First-principles data

1. ordered LiBaP0.5As0.5 in P-6m2: r2SCAN volume 26.4 A^3/atom
2. BeO in P42/mnm, -1% uniaxial strain along [001]: r²SCAN-L volume 7.1 A^3/atom [experiment: unstrained BeO (P42/mnm): volume 6.97 Å³/atom (diffraction)]
3. ordered Ga1.5Al0.5PN in Pm: TM volume 15.2 A^3/atom
4. zirconium indium boride Zr3InB4 in Pmmm: r²SCAN+SOC volume 13.2 A^3/atom
5. wurtsalt ZrZnN2 in P3m1: LDA volume 11.8 A^3/atom
6. niobium nitride Nb4N5 in I4/m, +0.8% biaxial strain in the (001) plane: HSE06 volume 11.2 A^3/atom [experiment: unstrained Nb4N5 (I4/m): volume 11.28 Å³/atom (diffraction)]
7. ordered GaP0.375As0.5Sb0.125 in Pm: HSE06 volume 22.6 A^3/atom
8. lanthanum indium oxide LaInO3 in P6_3/mmc: LDA volume 15.3 A^3/atom [experiment: LaInO3 (Pnma): volume 13.97 Å³/atom (295 K, diffraction)]